Computed values

tetragonal Y4InSeS2 in I-4m2, No. 119 was studied in DFT-HSE06, where its longitudinal sound velocity vl (polycrystalline) equals 5.101 km/s, its transverse acoustic velocity vT in polycrystalline form equals 2.963 km/s and its Debye temperature ΘD from the average sound velocity equals 339.4 K.
Pt4Zn3Ga in I4/mmm was studied in PET-OMat-S (machine-learned potential), where its atomic volume equals 14.7 Å³/atom.
Within DFT-HSE06, the (1 1 0) facet of triclinic CsTiSeS2 in P-1, No. 2 (film thickness 3.4 Å) (remark: doubtful: the k-mesh, or the interpolation on it, may be too coarse) is found to have a CBM depth below vacuum of 3.16 eV.
The (0 1 0) facet of monoclinic In5P2As2Sb in Cm, No. 8 (film thickness 6.5 Å) was studied in DFT-HSE06, where its specific surface energy equals 0.58 J/m².
Within MS-PBEl, tetragonal AuCuIn in I4mm, No. 107 is found to have a density of states within about 0.4 eV of the Fermi energy of 0.294 states/eV per atom.
Within DFT-PBEsol, the neutral point defect Va(Nb) in triclinic BaSnNb2O8 in P-1, No. 2 (36-atom simulation cell, with respect to the elemental phases) is found to have a defect formation enthalpy ΔHf of 12.18 eV.
Within DFT-HSE06, a (001) film of Fe4Co3 (about 10 Å thick ({100} on the underlying cubic axes), with Mn for the outermost Fe) is found to have an E_vac − EF of 3.79 eV.
Within DFT-r2SCAN, the neutral point defect Va(Cu) (next to 3 Al, 6 Cu and 3 Pt) in rhombohedral PtCu3Al in R3m, No. 160 (35-atom simulation cell, with respect to the elemental phases) is found to have a defect formation enthalpy ΔHf of 0.98 eV.
Within PBEsol+D3(BJ), trigonal Al4AsSb3 in P3m1, No. 156 (remark: doubtful: the gap is so narrow that the bands may be inverted) is found to have a reciprocal of the direction-averaged inverse hole effective mass of 0.209 m₀.
The point defect P(O) (site 1 of 4) in orthorhombic Zr2TiGeO8 in Cmm2, No. 35 (site fraction 1/16) was studied in MS1, where its calculated largest eigenvalue gap in the neighborhood of the Fermi level equals 1.294 eV and its calculated occupied-unoccupied gap equals 1.294 eV.
The point defect Fe(Co) (site 2 of 3) in tetragonal Co5Al4Ge in P4/mmm, No. 123 (site fraction 1/20) was studied in DFT-PBEsol, where its density of states within about 0.4 eV of the Fermi energy equals 0.508 states/eV per atom, its electron spin polarization in an energy window around EF equals 11.01 %, its M_tot per cell equals 4.395 μ_B and its maximum local spin moment equals 0.540 μ_B.
WC-type molybdenum mononitride in P-6m2, No. 187 was studied in DFT-PBEsol, where its atomic volume equals 9.9 Å³/atom. Experiment gives MoN (P63mc) a volume of 10.01 Å³/atom (diffraction).
Within r²SCAN+rVV10, vanadium at the Ti position in cubic TiCu2Al in Fm-3m, No. 225 (site fraction 1/8) (remark: doubtful: it includes the strain energy of another functional's geometry) is found to have a substitutional energy of 1.06 eV.
A neutral H interstitial in LaPdIn4Ga2 in P4/mmm (32-atom cell, from the pure elements) was studied in MACE-MPA-0 (machine-learned potential) (remark: doubtful: a label or description may not fit the structure that was computed), where its defect formation enthalpy ΔHf equals 0.31 eV.
Within DFT-PBEsol, the (0 1 0) facet of monoclinic KCNSe in P21/c, No. 14 (film thickness 3.7 Å) is found to have a CBM depth below vacuum of 1.59 eV.
The neutral point defect Ag(Au) (site 2 of 2) in hexagonal Au6AgSn in P-6m2, No. 187 (24-atom supercell) was studied in TM (remark: doubtful), where its density of states within about 0.4 eV of the Fermi energy equals 0.284 states/eV per atom.
orthorhombic Fe3PtNi2 in Pmma, No. 51 was studied in MACE-MPA-0 (machine-learned potential) (remark: without LO-TO splitting), where its highest phonon wavenumber at q = 0 (without LO–TO splitting) equals 250 1/cm.
The neutral point defect Va(Pt) in rhombohedral CoPt2Al4 in R-3m, No. 166 (28-atom simulation cell, with respect to the elemental phases) was studied in r²SCAN+rVV10, where its defect formation enthalpy ΔHf equals 3.73 eV.
The (110) surface of YB6 in Pm-3m (11.5 Å film) was studied in DFT-r2SCAN, where its density of states within about 0.2 eV of the Fermi energy equals 0.157 states/eV per atom.
The neutral point defect Va(Ta) in orthorhombic HfTa2C2 in Immm, No. 71 (35-atom supercell) was studied in r²SCAN+SOC, where its density of states within about 0.4 eV of the Fermi energy equals 0.319 states/eV per atom.
Within DFT-r2SCAN, P substituting for Ge (next to 2 Ge and 2 Si) in Sn3Ge4Si5 in Pm (1 in 8) is found to have a density of states within about 0.4 eV of the Fermi energy of 0.128 states/eV per atom.
The (1 0 0) facet of tetragonal CaMnFeSi2 in I-4m2, No. 119 (film thickness 3.8 Å) was studied in DFT-r2SCAN, where its E_vac − EF equals 3.71 eV.
The (1 1 0) facet of tetragonal Fe5Pt4Pd in P4/mmm, No. 123 (film thickness 7.6 Å) was studied in DFT-PBEsol, where its E_vac − EF equals 5.02 eV.
The (100) surface of Cs2PdH4 in P42/mnm (15.3 Å film) was studied in WC, where its calculated lowest direct bandgap equals 3.110 eV.
Within DFT-r2SCAN, the (11-20) surface of Fe2CoNi4 in R3m (4.9 Å film) is found to have a specific surface energy of 2.41 J/m².
Within DFT-HSE06, the (1 1 0) facet of titania-II (film thickness 7.0 Å) is found to have a calculated lowest direct bandgap of 4.668 eV. As measured, bulk TiO2 (anatase, I41/amd) has a smallest direct gap of 3.5 eV.
Within DFT-HSE06, the (11-20) surface of KLaSSe in R3m (10.8 Å film) is found to have a calculated lowest direct bandgap of 2.823 eV.
Within r²SCAN+SOC, the (1 0 0) facet of monoclinic Ag2GaAl6 in C2/m, No. 12 (film thickness 16.9 Å) is found to have a calculated energy band gap of 0.00 eV.
Within DFT-PBEsol, cubic CoNiZnGe in F-43m, No. 216 is found to have a net magnetization of 0.17 μB per atom.
Within DFT-HSE06, tetragonal Sr2ZnGa3Al4 in P-4m2, No. 115 is found to have a density of states within about 0.4 eV of the Fermi energy of 0.199 states/eV per atom.
The (1 1 0) facet of tetragonal Co3Pt2Al in P4/mmm, No. 123 (film thickness 7.6 Å) was studied in r²SCAN+rVV10, where its density of states within about 0.2 eV of the Fermi energy equals 0.594 states/eV per atom, its electron spin polarization in an energy window around EF equals -42.25 % and its maximum local spin moment equals 2.284 μ_B.
Within DFT-r2SCAN, orthorhombic NiTi2O5 in Cmcm, No. 63 is found to have a maximum local spin moment of 1.653 μ_B.